Computed values

Calculations on CaBeO₂ [I4̄2d] with DFT-r2SCAN yield a shear modulus of 56 GPa and a Young's modulus of 149 GPa. Calculations on Cs₄In₂S₅ [P1̄] with r2SCAN+rVV10 yield a density of 4.06 g/cm³, an energy above competing phases of 0 meV/atom and a cohesive energy of 3.44 eV/atom. With DFT-r2SCAN, we obtain for TmFeH₄ [Cmcm] a bulk modulus of 121 GPa. With r2SCAN, of the electrons alone, at long wavelengths, we obtain for Cu₂ZnIn₂S₅ [Cm] a birefringence of 0.057 and a refractive index of 2.851. Calculations on LaAu₃Ga₄ [P4/mmm] with r2SCAN+rVV10 yield a density of 10.50 g/cm³, an energy above competing phases of 24 meV/atom, a cohesive energy of 4.01 eV/atom and a states at Fermi level of 0.41 per eV per atom. With r2SCAN+rVV10, we obtain for Bi₂Sb₂Te₃Se₃ [R3m] a density of 6.83 g/cm³, an energy above competing phases of 3 meV/atom and a cohesive energy of 2.90 eV/atom. With derived from AMSET without the carriers' screening of phonons (r2SCAN's bands fitted to HSE06's, with spin-orbit coupling), and from the phonons' Boltzmann equation (r2SCAN), we obtain for Cd3Te2S [Cc] (temperature: 300) a peak figure of merit with electrons at 600 K for the lattice scaled from 300 K of 0.136. Calculations on rock-salt HfN [Fm-3m] with DFT-r2SCAN yield a net moment of 0.00 μB per atom. Calculations on ZnSnAsP [I2₁2₁2₁] with r2SCAN, quasi-harmonic to first order yield a mean linear thermal expansion at 300 K by r2SCAN of 6.5 10⁻⁶/K, a mean linear thermal expansion from 300 to 1000 K by r2SCAN of 7.2 10⁻⁶/K, a mean Grüneisen parameter at 300 K by r2SCAN of 0.82 and a thermal pressure coefficient at 300 K by r2SCAN of 1.31 MPa/K. Calculations on Th₂CN [P4/mmm] with DFT-r2SCAN yield a density of 11.06 g/cm³, an energy above competing phases of 8 meV/atom, a cohesive energy of 7.17 eV/atom and a states at Fermi level of 0.41 per eV per atom. With DFT-r2SCAN, we obtain for TlSbTeO₆ [Imma] (without spin polarization) an energy of formation of -1.27 eV per atom. With r2SCAN+rVV10, we obtain for a (100)-oriented Mg₂Sn₂As₃P surface [C2] a surface energy of 0.87 J/m². With DD-r2SCANH with spin-orbit coupling, we obtain for GaSb₃O₆ [Cc] a calculated band gap of 5.13 eV. Calculations on Sc₆Pd₅ [Immm] with DFT-r2SCAN yield a density of 6.35 g/cm³, an energy above competing phases of 48 meV/atom, a cohesive energy of 4.85 eV/atom and a states at Fermi level of 0.65 per eV per atom. With DFT-r2SCAN, we obtain for CoIn₈ [I422] a largest atomic moment of 0.67 μB, a magnetisation of 0.03 T, a size of the spin polarisation at Fermi level of 4 % and a lead of parallel spins over the best other order of 8 meV per magnetic atom. Calculations on the (100) surface of SnS2O6F2 [P21/c] with DFT-r2SCAN yield a surface energy of 0.11 J/m². With r2SCAN+rVV10, from the Fermi surface, we obtain for CdI2-type hafnium ditelluride a mean plasma frequency of 1.16 eV. Calculations on K₂ZnO₂ [Ibam] with DFT-HSE06 yield a net moment of 0.00 μB per atom. Calculations on NdAl2Ge2 [P-3m1] with DFT-r2SCAN yield a phonon-limited resistivity at 300 K along the best direction in r2SCAN, with any correction for spin-orbit coupling of 14.42 μΩ cm. Calculations on NaInO2 [R-3m] with DFT-r2SCAN yield a net moment of 0.00 μB per atom. With anisotropic Eliashberg theory in r2SCAN, we obtain for Ta₄N₅ [I4/m] a superconducting temperature by anisotropic Eliashberg theory in r2SCAN of 12.3 K. Calculations on BaPb₆Sn₂ [P4/mmm] with DFT-r2SCAN yield a volume of 33.2 Å³ per atom. With DFT-r2SCAN, we obtain for ScWN3 [R3c] a net moment of 0.00 μB per atom. With TASK, we obtain for AgAlSiTe₄ [I4̄] a calculated excess of the least direct gap over the band gap in TASK of 0.42 eV. Calculations on a (001)-oriented Li₄La₃Sb₄ surface [Immm] with r2SCAN+rVV10 yield a surface energy of 0.89 J/m². Calculations on CaSb₄Te₇ [P3̄m1] with HSE06+D3 yield a volume of 30.6 Å³ per atom. With Boltzmann equation in r2SCAN, we obtain for wurtzite GaN [P63mc] a share of the lattice thermal conductivity that is tunnelling between modes at 300 K by the Boltzmann equation in r2SCAN of 0.02 %, a ratio of the best direction's lattice thermal conductivity to the worst's at 300 K by the Boltzmann equation in r2SCAN of 1.01, a lattice thermal conductivity in r2SCAN at 300 K in the worst direction of 229.8 W/(m K), a mean width of the phonons, as a share of their frequency, at 300 K by the Boltzmann equation in r2SCAN of 0.17 % and a mean lattice thermal conductivity at 300 K by the Boltzmann equation in r2SCAN of 230.70 W/(m K). As measured, GaN (P63mc) has a thermal conductivity of 230 W/(m K) (295 K). With DFT-r2SCAN, we obtain for orthorhombic gadolinium scandate a volume of 12.5 Å³ per atom. In experiments on it, the volume is 12.47 Å³/atom (diffraction). With r2SCAN+U, with HSE06's ε∞, we obtain for Fe₂WO₆ [P4₂/mnm] a static permittivity of 44.1. Calculations on La2Ni2Cd3 [Cmmm] with DFT-r2SCAN yield a volume of 22.6 Å³ per atom. With DFT-r2SCAN, we obtain for the (11-20) surface of LuZnGaO4 [R3m] a surface energy of 1.17 J/m². With r2SCAN+rVV10, we obtain for La3Co2Sn7 [Cmmm] a bulk modulus of 74 GPa.